Compound, Space group, System, expt., Method, Remark, Theoretical energy band gap [eV]
W3HfS8, P-6m2, under biaxial strain of -3% in the (0001) plane, -, PBE+D3(BJ), -, 0.00
Ag2CuSn, Pmm2, -, -, RPBE, -, 0.00
CdSnSi2O6, C2/c, -, -, LDA, -, 2.89
La2Ir2Ga3Sb3, Cm, under biaxial strain of -1% in the (001) plane, -, PBE, -, 0.00
ordered Hg0.5Zn0.5Te, R3m, -, -, HSE06@PBE, -, 0.80
Pb3Mg3Sb2WO14, P321, -, -, PBE, -, 2.56
In3SbSe6, -, "two-dimensional (2D) nanosheet, lattice fixed to that of Bi3SbSe6", -, HSE03, -, 0.88
ErVO4, I-4m2, lattice fixed to that of ErTaO4, -, PBEsol, -, 0.00
LaAl4, I4/mmm, lattice fixed to that of SrAl4, -, PBE+D3(BJ), -, 0.00
Sc2InAlN4, P4/mmm, -, -, GW (G₀W₀@PBE), -, 1.83
TiSiO4, Cmmm, -0.8% biaxial strain in the (010) plane, -, GW (G₀W₀@PBE), -, 2.81
InGaAl2Se6, Cm, -, -, PBE, -, 1.33
Li2NbOsO6, R3, "+2.4% (0001) biaxial strain, out-of-plane dimension fixed", -, PBE+rVV10L, -, 0.00
CO2, C2/c, -, -, r²SCAN, -, 6.13
rock salt BaS, Fm-3m, under an applied pressure of 1 GPa, BaS (Fm-3m) at ambient pressure: band gap = 4.0 eV, PBE, -, 2.31
La2O2Te, I4/mmm, -, -, TPSS, -, 2.10
4H-SiC, -, "+3% [0001] uniaxial strain, lateral dimensions fixed", "unstrained SiC (4H polytype, P63mc): band gap = 3.26 eV", HSE06, -, 3.00
PdBrCl, Cc, -, -, HSE06@PBE, -, 1.96
RuFe3Si4, R3, -, -, LDA, doubtful: the gap is so narrow that the bands may be crossed or inverted, 0.10
Ge3S2Se, P2/m, -, -, LDA, -, 0.00
In2AlSb3, Imm2, -, -, LAK, -, 0.98
GeBi3SbTe7, P3m1, -, -, HSE03, "doubtful: the step to a band edge, which was taken from another method's bands, may not hold here", 0.51
Ga2NSb, P3m1, -, -, LDA, -, 0.00
Sn2SSe, Pmn21, +2% biaxial strain in the (010) plane, -, optB88-vdW, -, 0.89
SrAs2O6, P-31m, under an applied pressure of 2 GPa, -, PBE0@PBE, -, 6.48
zinc blende HgSe, F-43m, under biaxial strain of -1.2% in the (001) plane, unstrained HgSe (F-43m): band gap = 0.0 eV (zero-gap material), B3PW91, -, 0.00
Al2PN, P-4m2, -, -, RPBE, -, 0.00
orthorhombic GeS, Pnma, +1% [010] uniaxial strain, unstrained GeS (Pnma): band gap = 1.8 eV (300 K), HSE06@PBE, -, 1.64
Cs2CuGaCl6, P-3m1, -, -, PBE0, -, 3.47
YScAl2N4, Pmm2, under biaxial strain of -1% in the (001) plane, -, HSE03, -, 1.59
wurtzite GaP, -, -, "GaP (P63mc): band gap = 2.19 eV (nanostructure, film, 10 K, photoluminescence excitation)", r2SCAN+D3(BJ), -, 1.78
Sn2HgSeTe2, P3m1, -, -, PBE, -, 0.00